At the PET-MAD-S 1.6 (machine-learned potential) level, FrInO2 (I-42d) shows a cell volume per atom of 21.9 A^3/atom.
At the SevenNet-l3i5 (machine-learned potential) level, Heusler TiCo2Al (Fm-3m) (+1% uniaxial strain along [110]) shows a cell volume per atom of 12.5 A^3/atom.
According to optB88-vdW, Sr3N2 (C2/m) has a calculated smallest direct gap of 0.956 eV.
At the r2SCAN level, CdAgPt2In2 (P-4m2) shows a softest optical mode frequency at q = 0 (negative if unstable) of 62.81 cm⁻¹.
At the r2SCAN level, In₂GaSb₂As (P3m1, no. 156) shows a crystallographic density D_x of 5.545 g/cm3, an average nearest-neighbor distance ⟨d_NN⟩ of 2.643 angstrom, a lattice constant a of 4.431 angstrom, a c-axis length of 10.88 angstrom and an avg. NN distance at the Sb site (4 neighbors) of 2.760 angstrom.
At the PET-MAD-S 1.6 (machine-learned potential) level, LuInC3N6 (R3) shows a cell volume per atom of 14.4 A^3/atom.
According to HSE06, Ba4SrO5 (I4/m) (+2.25% shear strain between [110] and [001]) has a calculated smallest direct gap of 3.486 eV.
At the r2SCANh level, CaBeSe₂ (I4̄2d, no. 122) shows a calculated smallest direct gap of 3.523 eV.
At the SevenNet-0 (machine-learned potential) level, ZrCoNiSi₂ (I4̄m2, no. 119) (remark: without LO-TO splitting) shows a highest optical phonon frequency at Γ of 471 cm⁻¹.
At the r2SCAN level, SrCu₂O₂ (I4₁/amd, no. 141) (uniaxially strained by -2% along [001]) shows a calculated smallest direct gap of 2.151 eV. Measurements on unstrained SrCu2O2 (I41/amd) find a band gap of 3.3 eV.
At the OFR2 level, MgZr₃N (Pmmm, no. 47) shows a density of states within about 0.2 eV of the Fermi energy of 0.563 states/eV per atom.
At the PET-OMat-S (machine-learned potential) level, Sc₂ZnO₄ (R3m, no. 160) (pressure: 12 GPa) shows an orientation-averaged phonon thermal conductivity at 300 K of 6.026 W/(m K), a phonon thermal conductivity perpendicular to the c-axis at 300 K of 7.252 W/(m K), a phonon thermal conductivity along the c-axis at 300 K of 3.574 W/(m K) and a lattice thermal conductivity (κ_xx + κ_yy + κ_zz)/3 at 300 K with one isotope per element of 6.102 W/(m K).
According to r2SCAN+SOC, Nb₆WAl (Cmmm, no. 65) has a cell volume per atom of 17.4 A^3/atom.
According to LDA, MgZn₃Se₄ (P4̄3m, no. 215) has a formation energy from the elements of -0.79 eV per atom.
According to HSE12s, Ag₂ZnGeS₃Se (Cm, no. 8) has a softest optical mode frequency at q = 0 (negative if unstable) of 50.12 cm⁻¹.
At the PET-OMat-S (machine-learned potential) level, Cd₂MnS₃ (P6₃mc, no. 186) (ε_biax = +3% in the (112̄0) plane, all other strains zero) (remark: not the ground state) shows a strain energy of 16.27 meV/atom and an avg. in-plane stress (+ = tension) of 3.315 GPa.
At the HSE06 level, Sc₄Au₃In (R3̄m, no. 166) (pressure: 4.5 GPa) shows a calculated energy band gap of 0.00 eV.
According to rSCAN, Nb₄Te₅S₃ (Cm, no. 8) (remark: doubtful: it includes the strain energy of another functional's geometry) has a formation energy from the elements of -0.74 eV per atom.
At the LAK level, Cs2PtCl2Br2 (Pmm2) shows a cell volume per atom of 39.4 A^3/atom.
According to PET-OMAD-S (machine-learned potential), In₄AlPAs₄ (Imm2, no. 44) ([100] axis strained by +3%, remaining dimensions unchanged) (remark: without LO-TO splitting) has a highest optical phonon frequency at Γ of 332 cm⁻¹.
At the HSE06 level, ZrTiAg (P4/nmm) (remark: without LO-TO splitting) shows a highest optical phonon frequency at Γ of 303 cm⁻¹.
At the PET-OMAD-S (machine-learned potential) level, rock-salt GaTe (Fm3̄m, no. 225) (remark: without LO-TO splitting) shows a highest optical phonon frequency at Γ of 81 cm⁻¹. In the lab, GaTe (monoclinic, C2/m) shows a highest zone-centre phonon of 283.8 cm⁻¹ (angle-resolved polarized Raman).
According to r2SCAN+SOC, Pt₂Zn₂Si (P3̄m1, no. 164) has a formation energy from the elements of -0.51 eV per atom.
According to vdW-DF3-opt1, Ba₂ScAuO₆ (Fm3̄m, no. 225) has a bulk modulus B_0 of 151 GPa.